Simulation summary

Within BLYP, the barium vanadium oxide BaV6O11 (space group P63/mmc, No. 194) is found to have a mean atomic volume of 11.3 Å3/atom.
orthorhombic copper germanate (space group Pmma, No. 51) was studied in hybrid DFT (HSE06), where its formation energy from the elements equals -1.33 eV per atom.
Experimentally, YNiSb (F-43m) has a volume of 20.96 Å³/atom (diffraction). Within DFT-LDA, the yttrium nickel antimonide YNiSb (space group F-43m, No. 216) is found to have a mean atomic volume of 20.0 Å3/atom.
When AgI (F-43m) is measured, a = 6.48 Å (zinc blende (γ)). zinc-blende silver iodide was studied in r2SCAN+rVV10, where its lattice constant a equals 6.518 Å.
Within optB86b-vdW, manganese phosphorus trisulfide (MnPS3) (space group C2/m, No. 12) is found to have a formation energy from the elements of -0.43 eV per atom.
In experiments on Cd2Re2O7 (Fd-3m), the Debye temperature is 458 K. Cd2Re2O7 (space group Fd-3m) was studied in B3LYP, where its Debye temperature equals 461 K.
Within revPBE+D3, AlBr3 (space group P21/c) is found to have a computed bandgap of 4.05 eV.
Experimentally, ZnS (P63mc) has a volume of 19.81 Å³/atom (diffraction). wurtzite zinc sulfide was studied in vdW-DF-cx, where its mean atomic volume equals 19.4 Å3/atom.